First-principles data

compound, space group, case, experiment, theory, cell volume per atom [Å³ per atom]
Y2NP, R-3m, +0.8% uniaxial strain along [1-100], -, PET-OMAD-S (machine-learned potential), 18
Si2CO6, C2, at 5 gigapascals, -, PBEsol, 10
hexagonal close-packed Ru, -, -, volume 13.55 Å³/atom (diffraction), PBE, 14
tausonite (SrTiO3), -, biaxially strained by -2% in the (001) plane, unstrained SrTiO3 (Pm-3m): volume 11.91 Å³/atom (diffraction), PBE, 12
PbSnSSe, R3m, biaxially strained by +2% in the (0001) plane, -, PET-MAD-S 1.6 (machine-learned potential), 28
ordered Ga0.75Al0.25N, P3m1, -, -, GFN1-xTB (tight binding), 13
ScNiP, F-43m, -, -, r2SCAN, 15
GaIn2As3, P3m1, -, -, PBEsol, 26
elpasolite Rb2NaScF6, -, -, -, LDA, 15
ordered ZnSn0.25Ge0.25Si0.5N2, P1, -, -, PET-OMAD-S (machine-learned potential), 11
Ba2InNbO6, Fm-3m, -, -, rev-vdW-DF2, 15
BaTeSe, Fmmm, biaxially strained by -0.5% in the (010) plane, -, PET-OMat-S (machine-learned potential), 36
α-CsCl, -, biaxially strained by +0.75% in the (001) plane, unstrained CsCl (Pm-3m): volume 34.84 Å³/atom (diffraction), CHGNet 0.3.0 (machine-learned potential), 38
ordered Hg0.5Zn0.5S0.875Se0.125, P3m1, -, -, Stillinger-Weber (force field), 23
TiVCSn, Pmm2, at 10 GPa, -, PBE, 16
MgSn3Se4, Pmmm, at 4.5 gigapascals, -, LDA, 23